When Ag3Cu [P4/mmm] is calculated with PET-OMAD-S (machine-learned potential), the V/N is 15 Å3/atom.
We ran LDA on germanium nitride (Ge3N4) [No. 220] and found that its V/N is 11 Å3/atom.
We ran r2SCAN on PtPd2Cs2Se4 [No. 69] (ε_biax = +1.5% in the (010) plane) and found that its V/N is 30 Å3/atom.
We ran PBEsol on gallium vanadate (GaVO4) [No. 88] and found that its V/N is 12 Å3/atom.
We ran optPBE-vdW on HfWTi2C4 [Pmmm] and found that its V/N is 11 Å3/atom.
When In4As3Bi [No. 38] is calculated with AM05, the V/N is 31 Å3/atom.
When B2 ScZn [Pm-3m] is calculated with PET-OMat-S (machine-learned potential), the V/N is 19 Å3/atom. In experiments on ScZn (Pm-3m), the volume is 18.80 Å³/atom (diffraction).
When Au2InSb [No. 166] is calculated with WC, the V/N is 22 Å3/atom.